Computed values

r²SCAN-L predicts that lanthanum nickel borocarbide (space group I4/mmm) has a volume of 11.7 Å³ per atom. hybrid DFT (HSE06) gives lithium peroxide (space group P-6m2) a calculated smallest direct gap of 4.319 eV. Experimentally, LiO (P63/mmc) has an optical gap of 3.0 eV (powder, 295 K, UV/Vis diffuse reflectance). DFT (r2SCAN) gives scandium niobate (space group C2/m) (remark: doubtful) a hole mass (harmonic mean over directions) of 5.705 m_e. hybrid DFT (HSE06) gives Zr2VZn (space group P4/mmm) a density of states within about 0.2 eV of the Fermi level of 0.960 states/eV per atom and a mean Fermi velocity of 3.666 10⁵ m/s. DFT (r2SCAN) predicts that Ta4Nb4NiPd3 (space group I4mm) (at 1.5 GPa) has a lattice constant a of 4.621 Å, a lattice constant c of 18.48 Å, a density of 12.39 g/cm³, a mean distance to the nearest neighbour of 2.716 Å, a shortest distance from Nb to its first shell of neighbours of 2.789 Å and a longest distance from Nb to its first shell of neighbours of 3.298 Å. DFT (r2SCAN) predicts that LaCoSi (space group P4/nmm) (on the lattice of YCoSi) has a lowest optical phonon at the zone centre (negative if imaginary) of 102.5 cm⁻¹. DFT (PBEsol) gives In2SeS (space group P2/m) (remark: doubtful: it relaxed to a cell whose proportions differ from the given one's by over 8%) a static dielectric constant of 22.0. PBEsol+DMFT predicts that Fe4Al3Ge (space group P4/mmm) has a largest lasting moment of a d shell in the paramagnet of 0.541 μB, a largest instantaneous moment of a d shell of 1.706 μB and a mass enhancement of the quasiparticles of 1.606. r²SCANh gives BaNiO3 (space group P63mc) a calculated band gap of 2.69 eV. WC gives CuBiIn4 (space group P4/mmm) a density of states within about 0.4 eV of the Fermi level of 0.411 states/eV per atom. TPSS predicts that zirconium monotelluride (space group P4/nmm) ((001) biaxial strain, ε = +2.4%) has a calculated band gap of 0.00 eV. OFR2 predicts that Ag3PSe4 (space group P-43m) has a volume of 24.6 Å³ per atom.